DFT results

formula	space group	system	experiment	functional	electron affinity χ [eV]
SrSi2-type BaSi2	-	(0 0 1) face, thickness t = 11.7 Å	BaSi2 (Pnma): electron affinity 3.2 eV (film)	hybrid DFT (HSE06)	2.95
Li2O	Pnma	(0 1 0) face, thickness t = 7.7 Å	-	r²SCAN+rVV10	1.11
Li2TeI6	-	2D form	-	WC	4.31
HgNO3I	Pnma	2D form, 1-layer-thick film	-	DFT (LDA)	4.21